rhombohedral AuScO2 [#166]
functional: HSE06 hybrid DFT
theoretical band gap: 2.91 eV

tetragonal zinc indium telluride [#121], start: r²SCAN
functional: GW (G₀W₀@r2SCAN)
theoretical band gap: 1.68 eV
measured: ZnIn2Te4 (I-4): band gap 1.4 eV (indirect, photoconductivity)

tetragonal niobium dioxide fluoride [#123]
functional: HSE06 hybrid DFT
theoretical least direct gap: 3.46 eV
measured: NbO2F (alloy, Pm-3m): band gap 3.29 eV (UV-vis diffuse reflectance)

rhombohedral Ba2PbHfO6 [#148]
functional: GGA-PBEsol
magnetic moment: 0.00 μB/atom

rhombohedral YScS3 [#161]
functional: r2SCAN+rVV10
magnetic moment: 0.00 μB/atom

monoclinic TlZnMoO4(OH) [#12]
functional: DD-r2SCANH with spin-orbit coupling
theoretical band gap: 4.95 eV

monoclinic CsTa3Te3 [#11]
functional: r2SCAN+rVV10
volume: 30.7 Å³/atom

cubic tricesium antimonide
functional: r2SCAN+rVV10
density: 4.61 g/cm³
energy above competing phases: 5 meV/atom
cohesive energy: 1.86 eV/atom
measured: density 4.4 g/cm³ (cubic)

Sn2SeS [P21/m]
functional: HSE06 with spin-orbit coupling
theoretical band gap: 0.93 eV

rhombohedral ZrVO3(PO4) [#148]
functional: r2SCAN meta-GGA
density: 3.04 g/cm³
energy above competing phases: -3 meV/atom
cohesive energy: 6.24 eV/atom

Tl2Cu2ZrS4 [C2/m], temperature: 300
functional: r2SCAN meta-GGA
share of the heat-carrying phonons' scattering that is by four-phonon collisions at 300 K by the Boltzmann equation in r2SCAN: 23 %
free path beyond which half of the heat is carried at 300 K by the Boltzmann equation in r2SCAN: 3.7 nm

Ag2SeO3 [Cm]
functional: rev-vdW-DF2
magnetic moment: 0.00 μB/atom

hexagonal Zn4Al4Mo3O16 [#186]
functional: r2SCANh
theoretical least direct gap: 2.60 eV
density: 5.57 g/cm³

SrAu2Al2 [P4/nmm]
functional: r2SCAN meta-GGA
volume: 21.2 Å³/atom

rhombohedral CoMnFe2O6 [#146]
functional: r2SCAN+U
magnetic moment: 0.00 μB/atom

hexagonal LiMnB4 [#191]
functional: GGA-PBE
magnetic moment: 0.00 μB/atom